First-principles data

Within HSE03, InPtPd2 (P4/mmm) is found to have a calculated band gap of 0.00 eV.
Within GW (G₀W₀@HSE06), rhombohedral InScN2 (R3m) (+1.5% [0001] uniaxial strain) is found to have a calculated band gap of 2.34 eV.
Within SG4, orthorhombic ZnBeS2 (Pmn21) is found to have a calculated band gap of 2.64 eV.
Within hybrid DFT (HSE06), cubic HfCd6O8 (Fm-3m) is found to have a calculated band gap of 1.56 eV.
Within r²SCANh+SOC, monoclinic Ga2SbB2P5 (Cm) (remark: doubtful) is found to have a calculated band gap of 0.98 eV.
tetragonal Zn3InMgCa (I4/mmm) was studied in rMS-RPBEl, where its calculated band gap equals 0.00 eV.
monoclinic YLaTe2F2 (P2/m) was studied in hybrid DFT (HSE06), where its calculated band gap equals 1.24 eV.
Within DFT (PBEsol), monoclinic MgCaSe2 (C2/m) is found to have a calculated band gap of 2.07 eV.
Experimentally, Al0.75Ga0.25N (alloy, wurtzite, P63mc) has a band gap of 5.25 eV (film, 300 K, deep-UV photoluminescence). Within WC, cubic Al3GaN4 (P-43m) (external pressure of 20 GPa) is found to have a calculated band gap of 3.41 eV.
Rb4AuCl3 (Cmmm) was studied in hybrid DFT (HSE06), where its calculated band gap equals 3.96 eV.
monoclinic Ti4Sc2C3 (C2/m) was studied in hybrid DFT (HSE06), where its calculated band gap equals 0.00 eV.
cubic AgLaMgCa (F-43m) was studied in N12-SX, where its calculated band gap equals 0.00 eV.
MnV2 (I41/amd) was studied in PBEsol+DMFT, where its calculated band gap equals 0.00 eV.
Zn2Ge2P3Sb (C2) was studied in GLLB-SC, where its calculated band gap equals 1.24 eV.
Within r²SCAN-L, orthorhombic Au3Fe (Pmmn) (cell parameters taken from TaAu3) is found to have a calculated band gap of 0.00 eV.
Within hybrid DFT (HSE06), tetragonal TaMo2W (P4/mmm) (cell parameters taken from WMo2Cr) is found to have a calculated band gap of 0.00 eV.
Within hybrid DFT (HSE06), rhombohedral AgScSeTe (R-3m) (external pressure of 1.5 GPa) is found to have a calculated band gap of 1.75 eV.
cubic AlNiFeTi (F-43m) (biaxially strained by +3% in the (001) plane) was studied in LAK, where its calculated band gap equals 0.00 eV.
Within HISS+SOC, tetragonal Sc3LuS4F4 (I4mm) (biaxially strained by +1.5% in the (110) plane) is found to have a calculated band gap of 2.10 eV.
tetragonal AlAsO4 (I-4) (biaxially strained by +1% in the (001) plane) was studied in DD-r²SCANH, where its calculated band gap equals 9.39 eV.
orthorhombic Mg2CdSe2Te (Cmc21) was studied in SOGGA11-X, where its calculated band gap equals 4.54 eV.
tetragonal ZrHfSi2O8 (I-4) (biaxially strained by +2.4% in the (001) plane) was studied in AM05, where its calculated band gap equals 4.09 eV.
trigonal TiBaAs2O8 (P-3) was studied in hybrid DFT (HSE06), where its calculated band gap equals 4.67 eV.
Within DFT (r2SCAN), CN (Pnnm) (+1.6% biaxial strain in the (010) plane) (remark: doubtful: the k-points may have missed a band edge, or a crossing of bands) is found to have a calculated band gap of 4.03 eV.